Simulation summary

MgMn4S6 (R-3), -3.6% biaxial strain in the (0001) plane by WC → net spin moment 0.01 Bohr magnetons per atom
Si5C3 (Cm) by r2SCAN meta-GGA → mean density of states in a window of roughly ±0.2 eV centred on EF 0.098 states/eV per atom
V2HfSi (Fm-3m, No. 225) by DFT (PBE) (remark: doubtful) → mean density of states in a window of roughly ±0.2 eV centred on EF 1.026 states/eV per atom, mean magnitude of the group velocity on the Fermi surface 1.873 10⁵ m/s
Mo2VReS8 (P-6m2, No. 187), +2% biaxial strain in the (0001) plane, other dimensions held by PBE+D3(BJ) (remark: doubtful) → degree of spin polarisation around EF 5.17 %
silicon disulfide (P21/c, No. 14), +1% biaxial strain in the (100) plane by revPBE+D3(BJ) → strain energy Es 1.180 meV atom⁻¹, mean in-plane stress (negative in compression) 0.871 GPa
MoSnS4 (P-4m2, No. 115) by DFT-LDA → formation energy -0.44 eV/atom
SbAlO3 (P4mm) by r2SCAN meta-GGA (remark: doubtful: it includes the strain energy of another functional's geometry) → formation energy -2.25 eV/atom
gadolinium scandate (P3m1, No. 156) by HSEsol → computed bandgap energy 5.45 eV
Ni2Al3 (P-3m1, No. 164), on the lattice of Pt2Al3 by PET-OMat-S (machine-learned potential) (remark: without LO-TO splitting) → top zone-centre optical mode 266 cm⁻¹
In2GaAlN4 (Pm, No. 6), +1% uniaxial strain along [010] by DFT-LDA → hole effective mass mh* harmonically averaged over directions 0.361 m_e, strain energy Es 0.792 meV atom⁻¹, uniaxial stress (tension positive) 1.954 GPa
W2Mo2S7Se (Pm, No. 6) by vdW-DF2 (remark: doubtful) → CBM effective mass 0.62 m_e
In2SeS (R3m), +1.5% biaxial strain in the (0001) plane, other dimensions held by optB88-vdW → strain energy Es 3.436 meV atom⁻¹, mean in-plane stress (negative in compression) 1.190 GPa
Sr2TiSnO6 (Fm-3m, No. 225), -2% biaxial strain in the (001) plane by rigid-ion Morse (force field) → volume 12.4 Å3/atom
Pt3SSe5 (P3m1, No. 156), +2% biaxial strain in the (0001) plane by rev-vdW-DF2 → mean density of states in a window of roughly ±0.2 eV centred on EF 0.231 states/eV per atom, strain energy Es 8.780 meV atom⁻¹, mean in-plane stress (negative in compression) 3.426 GPa
wurtzite zinc sulphide (P63mc, No. 186) by DFT (PBE) (remark: without LO-TO splitting) → top zone-centre optical mode 322 cm⁻¹; vs measured: ZnS (F-43m): highest zone-centre phonon 278 cm⁻¹ (at 16 K, by Raman scattering)
InGaS2 (P-6m2), +4.5% biaxial strain in the (0001) plane, other dimensions held by MACE-MPA-0+D3(BJ) (machine-learned potential) (remark: without LO-TO splitting) → top zone-centre optical mode 294 cm⁻¹
Na2ScBiSb (P4/nmm, No. 129), +2.4% biaxial strain in the (001) plane by DFT (PBEsol) (remark: doubtful) → strain energy Es 9.310 meV atom⁻¹
caesium cadmium bromide (P63/mmc, No. 194) by r2SCAN meta-GGA (remark: without LO-TO splitting) → top zone-centre optical mode 180 cm⁻¹
Sc2TiSiO7 (Cm, No. 8), -2.4% biaxial strain in the (001) plane by rigid-ion Morse (force field) → strain energy Es 9.167 meV atom⁻¹, mean in-plane stress (negative in compression) -5.162 GPa
Ta2Nb2CN3 (Cm, No. 8), +1.5% uniaxial strain along [100] by r2SCAN meta-GGA → mean density of states in a window of roughly ±0.2 eV centred on EF 0.300 states/eV per atom, strain energy Es 2.261 meV atom⁻¹, uniaxial stress (tension positive) 4.282 GPa
Y3Sc3FeSb2 (Amm2), +1% uniaxial strain along [010] by BLYP → mean density of states in a window of roughly ±0.2 eV centred on EF 1.117 states/eV per atom
ScInN2 (P4/mmm, No. 123), at 3 GPa by DFT (PBE) → unit-cell parameter a 3.236 Å, c-axis lattice parameter 4.627 Å, calculated density 6.435 g/cc, mean nearest-neighbour distance 2.288 Å
MoReSe4 (Cm) by DFT-LDA → volume 19.6 Å3/atom
CoPd3Si4 (Pm, No. 6), +1.2% biaxial strain in the (001) plane by DFT (PBEsol) → volume 13.9 Å3/atom